Experiment gives FeSe (P4/nmm) a work function of 5.05 eV (on the (001) face, by laser photoemission, on a cleaved crystal). When a 2D slab of iron selenide in P4/nmm (layer count 1) is calculated with revPBE (remark: doubtful), the work function φ is 4.11 eV. When the Ti_Sc defect (site 2 of 2) in YScAlN₃ in P1 (1/4 substitution) is calculated with LDA (remark: doubtful: it includes the strain energy of another functional's geometry), the ΔE_sub is 0.54 eV.